monoclinic Bi<sub>2</sub>CaO<sub>6</sub>Si (space group P2<sub>1</sub>/c) by DFT (r2SCAN) => theoretical minimum direct band gap 3.15 eV
tetragonal beryllium telluride (BeTe) (space group P4<sub>2</sub>/mnm) by r2SCAN+rVV10 => theoretical minimum direct band gap 2.51 eV; vs measured: BeTe (zinc blende, F-43m): smallest direct gap 4.1 eV (300 K, optical reflection)
tetragonal Co<sub>2</sub>GeS<sub>4</sub> (space group I-4) by hybrid DFT (HSE06) => theoretical minimum direct band gap 2.02 eV
hexagonal O<sub>5</sub>Sr<sub>3</sub>Zr (space group P-6m2) by DFT (r2SCAN) => theoretical minimum direct band gap 1.47 eV
monoclinic S<sub>2</sub>Sc (space group C2/m) by r2SCAN+rVV10 => theoretical minimum direct band gap 1.65 eV
monoclinic zirconium(IV) molybdate (ZrMo<sub>2</sub>O<sub>8</sub>) (space group C2/m) by hybrid DFT (HSE06) => theoretical minimum direct band gap 4.43 eV
orthorhombic O<sub>5</sub>VY<sub>2</sub> (space group P2<sub>1</sub>2<sub>1</sub>2<sub>1</sub>) by r2SCAN+U => theoretical minimum direct band gap 1.31 eV
triclinic C<sub>2</sub>CrMgO<sub>6</sub> (space group P-1) by HSE06+D3 => theoretical minimum direct band gap 3.83 eV, mass density 3.39 g/cc
tetragonal Hg-1201 (Ba<sub>2</sub>CuHgO<sub>4</sub>) (space group P4/mmm) by hybrid DFT (HSE06) => theoretical minimum direct band gap 2.47 eV
tetragonal AlMnSi<sub>2</sub> (space group P4<sub>2</sub>/mnm) by DFT (r2SCAN) => theoretical minimum direct band gap 0.21 eV
SiO2 (space group I-43m) by r2SCAN0 => theoretical minimum direct band gap 8.79 eV, mass density 1.77 g/cc, decomposition energy ΔE<sub>d</sub> (compound minus competing phases) 12 meV atom⁻¹; vs measured: SiO2 (P42/mnm): optical gap 8.75 eV (single crystal, 290 K, optical absorption threshold); SiO2 (hexagonal quartz-like): density 2.65 g/cm³
hexagonal O<sub>8</sub>SiV<sub>6</sub> (space group P6<sub>3</sub>mc) by hybrid DFT (HSE06) => theoretical minimum direct band gap 2.77 eV, mass density 5.13 g/cc, decomposition energy ΔE<sub>d</sub> (compound minus competing phases) 99 meV atom⁻¹
wolframite-type indium orthovanadate (space group P2/c) by r2SCANh => theoretical minimum direct band gap 2.83 eV, mass density 5.85 g/cc, decomposition energy ΔE<sub>d</sub> (compound minus competing phases) 65 meV atom⁻¹; vs measured: InVO4 (phase not stated): density 4.61 g/cm³ (crystalline phase)
orthorhombic CrPRu (space group Pnma) by hybrid DFT (HSE06) => theoretical minimum direct band gap 0.50 eV
Be2NH (space group R-3m) by SCAN => theoretical minimum direct band gap 5.12 eV
orthorhombic lanthanum pyrosilicate (La<sub>2</sub>Si<sub>2</sub>O<sub>7</sub>) (space group Pnma) by hybrid DFT (HSE06) => theoretical minimum direct band gap 6.80 eV, mass density 4.59 g/cc, decomposition energy ΔE<sub>d</sub> (compound minus competing phases) 10 meV atom⁻¹; vs measured: La2Si2O7 (type G (pseudo-orthorhombic, P21/n), P21/c): density 4.61 g/cm³ (powder, 293 K, pycnometer)
tetragonal Al<sub>2</sub>CuSiTe<sub>6</sub> (space group I-4) by r2SCAN+rVV10 => theoretical minimum direct band gap 0.89 eV
SnGe3O8 (space group Immm) by hybrid DFT (HSE06) => theoretical minimum direct band gap 3.28 eV
triclinic AlBHfO<sub>5</sub> (space group P-1) by DFT (r2SCAN) => theoretical minimum direct band gap 5.62 eV
ZrGe2N4 (space group R-3m) by DFT (r2SCAN) => theoretical minimum direct band gap 1.47 eV
monoclinic AlGe<sub>3</sub>N<sub>5</sub> (space group C2/m) by DFT (r2SCAN) => theoretical minimum direct band gap 2.32 eV
tetragonal AlAs<sub>4</sub>Ge<sub>2</sub>Li (space group I-4) by hybrid DFT (HSE06) => theoretical minimum direct band gap 1.49 eV
monoclinic AlGeN<sub>3</sub>Zn (space group P2<sub>1</sub>) by DFT (r2SCAN) => theoretical minimum direct band gap 2.94 eV
NaBa2BrO6 (space group Fm-3m) by hybrid DFT (HSE06) => theoretical minimum direct band gap 2.78 eV
rhombohedral O<sub>6</sub>WZn<sub>3</sub> (space group R3) by DFT (r2SCAN) => theoretical minimum direct band gap 2.97 eV
Ca2GaPN4 (space group I-4) by hybrid DFT (HSE06) => theoretical minimum direct band gap 5.31 eV, theoretical E<sub>gap</sub> with SO coupling 5.03 eV
monoclinic B<sub>17</sub>C<sub>5</sub> (space group C2) by hybrid DFT (HSE06) => theoretical minimum direct band gap 4.07 eV
BaCu2S2 (space group I41/amd) by r2SCANh => theoretical minimum direct band gap 2.52 eV, mass density 4.36 g/cc, decomposition energy ΔE<sub>d</sub> (compound minus competing phases) 38 meV atom⁻¹; vs measured: BaCu2S2 (α, Pnma): band gap 2.3 eV
rhombohedral CsF<sub>13</sub>Zr<sub>3</sub> (space group R-3m) by hybrid DFT (HSE06) => theoretical minimum direct band gap 7.97 eV
trigonal ordered Cs<sub>0.5</sub>Li<sub>0.5</sub>Cl (space group P3<sub>1</sub>21) by PBE0 => theoretical minimum direct band gap 7.23 eV, mass density 2.70 g/cc, decomposition energy ΔE<sub>d</sub> (compound minus competing phases) -3 meV atom⁻¹
orthorhombic FeO<sub>6</sub>Y<sub>3</sub> (space group Cmc2<sub>1</sub>) by r2SCAN+U => theoretical minimum direct band gap 3.40 eV
LuMg2H7 (space group C2221), no spin by r2SCAN+rVV10 => theoretical minimum direct band gap 2.81 eV